DFT results

At the DFT-PBEsol level, muriate of potash (KCl) shows an a-axis length of 6.230 Å, a volumetric mass density of 2.048 g/cm3 and an average nearest-neighbor distance ⟨dNN⟩ of 3.115 Å. In the lab, it shows a = 6.29 Å (300 K) and a density of 1.98 g/cm³ (sylvine).

At the DFT-PBE level, Zn2HgCdS4 in P3m1, no. 156 shows an a-axis length of 4.015 Å, a unit-cell edge length c of 13.33 Å, a volumetric mass density of 5.105 g/cm3, an average nearest-neighbor distance ⟨dNN⟩ of 2.434 Å, a smallest first-neighbour distance of cadmium of 2.525 Å and a maximum first-shell Cd–neighbour separation r_max of 2.546 Å.

At the DFT-PBE level, TiZrHfS6 in P3m1, no. 156 shows a volumetric mass density of 5.112 g/cm3, an average nearest-neighbor distance ⟨dNN⟩ of 2.518 Å, an a-axis length of 4.669 Å, a unit-cell edge length c of 8.775 Å and a first-shell ⟨d⟩ at the S site of 2.859 Å.

At the MACE-MPA-0 (machine-learned potential) level, alpha-tungsten monoboride (+1.6% biaxial strain in the (001) plane) shows a strain energy per atom of 10.98 meV per atom and an average in-plane stress (tensile positive) of 10.35 GPa.

At the MS2 level, scandium orthoniobate (ScNbO4) in P-4m2, no. 115 shows a ΔEf of -3.04 eV/atom.

According to DFT-PBE, titanium disilicide (TiSi2) in Fm-3m, no. 225 has a magnetization M of 0.02 μB/atom.

At the rev-vdW-DF2 level, Sn4S2SeTe in Pm, no. 6 (-0.5% biaxial strain in the (001) plane) shows an a-axis length of 4.545 Å, a lattice parameter b of 4.147 Å, a unit-cell edge length c of 23.27 Å, a volumetric mass density of 5.646 g/cm3, an average nearest-neighbor distance ⟨dNN⟩ of 2.728 Å and a smallest first-neighbour distance of selenium of 2.762 Å.

At the DFT (LDA) level, 1T-hafnium(IV) selenide (+1% biaxial strain in the (0001) plane) shows an average volume per atom of 23.7 A^3/atom.

At the PBE+D4 level, Cu7NaO4 in C2/m, no. 12 (remark: doubtful) shows a harmonic mean of the directional hole effective masses of 1.019 m₀.

According to DFT (LDA), TiHfPbSrO6 in Pmmm, no. 47 (+1.5% biaxial strain in the (001) plane) has a harmonic mean of the directional hole effective masses of 0.481 m₀.

According to GFN1-xTB (tight binding), GeSi2N4 in R3m has an effective mass of electrons of 0.60 m₀.

According to MACE-MPA-0 (machine-learned potential), Al2GaInO6 in Cm, no. 8 has a modulus of rigidity (Hill average) of 44.73 GPa, a VRH-averaged elastic modulus E of 118.0 GPa, an isotropic Poisson ratio (VRH) of 0.320, a longitudinal wave speed cL in a polycrystal of 5.923 km/s, a transverse sound velocity vt of the polycrystalline aggregate of 3.051 km/s and a Debye temperature from elastic wave velocities of 449.8 K.

At the DFT (LDA) level, silicon(IV) oxide (SiO2) in P1, no. 1 (-1% biaxial strain in the (001) plane) shows an effective mass of electrons of 2.90 m₀. In the lab, SiO2 (amorphous) shows an electron mass of 0.5 m_e (film, tunnelling effective mass, thermally grown thin oxide, Fowler-Nordheim tunnelling).

According to DFT-PBEsol, a 2D sheet of CdSnSeTe (on the lattice of SnGeSeTe) has a computed band gap of 0.00 eV.

According to LDA (VWN), Ru3PbO8 in Cmmm, no. 65 has a computed band gap of 0.00 eV.

According to DFT-PBE, PdFe5 in P-3m1, no. 164 (remark: not the ground state) has a magnetization M of 2.28 μB/atom.

According to DFT (LDA), Mo2Se3Te in P3m1 (-1.2% biaxial strain in the (0001) plane) has an effective mass of electrons of 0.56 m₀.

According to MS2, elemental tin (Sn) in Pm-3m, no. 221 has an average volume per atom of 27.6 A^3/atom. As measured, Sn (I41/amd) has a volume of 27.06 Å³/atom (298 K, diffraction).

According to r²SCAN+D3(BJ)-ATM, zinc-blende boron monophosphide (+2.25% biaxial strain in the (001) plane, other dimensions held) has a total (electronic + ionic) dielectric constant of 8.8. Experiment gives unstrained BP (F-43m) a static permittivity of 11.

According to GW (G0W0 from PBE), germanium(II) sulfide (GeS) in R3m, no. 160 (remark: doubtful: the gap is so narrow that the bands may be crossed or inverted) has a computed lowest direct band-gap energy E_dir of 0.138 eV. In experiments on GeS (Pnma), the smallest direct gap is 1.6 eV (single crystal, room-temperature absorption).

According to PBEsol+D3(BJ), CsNC in Amm2, no. 38 has a harmonic mean of the directional hole effective masses of 1.687 m₀.

At the DFT-PBE level, GaSc5N6 in C2/m, no. 12 shows an average distance from the Ga site to its 6 nearest neighbors of 2.225 Å.

According to DFT-PBE, Hg4PbS5 in Imm2, no. 44 (+1% biaxial strain in the (100) plane) has an effective mass of electrons of 0.55 m₀.

According to DFT-PBEsol, rhombohedral barium titanium oxide in R3m, no. 160 has a computed band gap of 2.33 eV. In experiments on BaTiO3 (tetragonal perovskite), the band gap is 3.2 eV (approximate value).